crystal  symmetry  case  method  remark  work function φ [eV]  lab value
Mg4Ag3  I4/mmm  (100) surface, 6.6 Å film  GGA-PBEsol  -  3.44  -
Sc5Ag4Zn (110) surface  P4/mmm  9.5 Å film  r2SCAN meta-GGA  -  3.72  -
MoCo3Si5 (11-20) surface  P3m1  3.8 Å film  MGGAC  -  4.77  -
SmAuBi2 (100) surface  P4/nmm  4.6 Å film  GGA-PBEsol  -  3.74  -
Y2CuTe  -  thin (010)-oriented layer, about 11 Å thick (on the ordered crystal's own axes), with Se for the outermost Te  HSE06 hybrid DFT  -  3.08  -
CaZn2GaAl  -  (100) film, about 10 Å thick ({100} on the underlying tetragonal axes)  GGA-PBEsol  -  3.98  -
AgSnBi  I4mm  (100) surface, 6.7 Å film  HSE06 hybrid DFT  -  4.08  -
WRh2Cu  -  thin (100)-oriented layer, about 8 Å thick ({110} on the underlying tetragonal axes), with Ag for the outermost Cu  HSE06 hybrid DFT  -  4.82  -
Ti2MoSb (110) surface  P4/mmm  12.0 Å film  HSE06 hybrid DFT  -  4.33  -
Y2ZrZn3  P-3m1  (10-10) surface, 8.4 Å film  HISS  -  3.12  -
VNi8 (110) surface  I4/mmm  10.4 Å film  GGA-PBEsol  -  4.94  -
Ru3Pt2Ni  P3m1  (11-20) surface, 5.4 Å film  HSE06 hybrid DFT  -  4.77  -
Hf2TaMoSi2  Pmc21  (010) surface, 16.5 Å film  r2SCAN+D3(BJ)-ATM+SOC  -  4.09  -
Zr3RhCo2Ga3 (10-10) surface  P-62m  18.0 Å film  HSE06 hybrid DFT  -  4.02  -
Ti5Se4  I4/m  (101) surface, 12.9 Å film  MS-PBEl  -  3.35  -
CrAg8 (001) surface  I4/mmm  8.1 Å film  GGA-PBEsol  -  4.31  -
YSc2CuAl3Ge2 (010) surface  Amm2  5.9 Å film  vdW-DF  -  3.22  -
body-centered cubic sodium (111) surface  -  14.5 Å film  WC  -  2.62  Na (Im-3m): work function = 2.75 eV
CoPt3  Pm-3m  (111) surface, 8.8 Å film  optB88-vdW  -  5.42  -
Y2Ga2Se (11-20) surface  R-3m  4.1 Å film  GGA-PBEsol  -  3.73  -
cobalt(II) chromate (110) surface  Cmcm  13.4 Å film  GGA-PBEsol  doubtful  4.72  -
PtSeTe (11-20) surface  P3m1  5.9 Å film  DFT-LDA  -  5.40  -
AuSnSb2  Cmmm  (100) surface, 5.9 Å film  vdW-DF3-opt2  -  3.85  -
Cr2Rh5 (001) surface  C2/c  16.9 Å film  GGA-PBEsol  -  4.56  -
lanthanum orthoferrite (11-20) surface  R-3c  10.9 Å film  GGA-PBEsol  -  4.30  -
W2B3 (010) surface  Imm2  12.3 Å film  GGA-PBEsol  -  5.05  -
V5Ge  Cmmm  (100) surface, 4.1 Å film  HSE06 hybrid DFT  -  4.56  -
Y2AuSi2  P4/mbm  (100) surface, 13.6 Å film  BLYP  -  2.79  -
Sc2Pt5Zn (100) surface  Pbam  8.3 Å film  GGA-PBEsol  -  4.06  -
PuPt2Si2  P4/nmm  (100) surface, 4.2 Å film  DFT-LDA  not the ground state  4.53  -
La3ZnN  -  (11-20) film, about 11 Å thick (on the ordered crystal's own axes)  PBEsol+SOC  -  2.29  -
hexagonal dichromium nitride (10-10) surface  -  8.2 Å film  r2SCAN meta-GGA  -  4.32  Cr2N (P-31m): work function = 3.45 eV (film, ion-plasma coating, glow-discharge cleaned, contact potential difference)